Computed values

1. SrBPO$_5$ (strontium borophosphate) in P3$_1$, no. 144: G0W0 from r2SCAN calculated direct–fundamental quasiparticle gap difference (G₀W₀, electron–hole interaction neglected) 0.00 eV
2. Mn4IrTe5 in P63/mmc: r2SCAN (remark: the magnetic order is undecided) maximum local magnetic moment 4.37 Bohr magnetons, magnetization 0.00 T, Fermi-level spin polarization magnitude 0.00 %, energy advantage of parallel spin alignment over the best alternative arrangement -81 meV per magnetic atom
3. hollandite-type manganese(IV) oxide: HSE06 calculated energy gap 3.1 eV; vs experimental value: band gap = 1.3 eV (α)
4. Sr$_2$MnZrO$_6$ in Fm$\bar{3}$m, no. 225: PBEsol+DMFT at 600 K DMFT magnetic-ion character of the band-edge states (lesser of the two edge values, 0 if there is no gap or a broad band defines it) 64 %, average long-lived magnetic moment of the Mn atoms from DMFT 2.96 Bohr magnetons
5. arsenolite (arsenic(III) oxide), (110) face: r2SCAN surface energy γ 0.1 J m-2
6. Ni$_4$Pd$_{13}$Sn$_3$ in P4mm, no. 99: r2SCAN calculated density 11.12 g/cm3, decomposition energy (negative if stable) 29 meV/atom, crystal binding energy relative to isolated atoms 4.37 eV/atom, N(E$_F$) 0.37 per eV per atom
7. NiSO3·5H2O in P1: HSE06 calculated energy gap 4.8 eV
8. NaBC$_2$O$_6$ in C2, no. 5: r2SCAN cell volume per atom 12 A^3/atom
9. LuFe$_2$O$_4$ in P2/m, no. 10: r2SCAN+U magnetic moment 0.0 μB per atom; vs experimental value: LuFe2O4 (R-3m): net moment = 0.414 μB/atom (a saturated moment, from the magnetisation)
10. BiInWSe5 in P1: r2SCAN+rVV10 calculated density 7.32 g/cm3, decomposition energy (negative if stable) 85 meV/atom, crystal binding energy relative to isolated atoms 3.88 eV/atom
11. Ag2Zn3SiAs4 in P-1: r2SCAN+rVV10 enthalpy of formation -0.1 eV/atom
12. ThMn$_2$Ni$_3$ in Cmmm, no. 65: r2SCAN bulk modulus K 128 GPa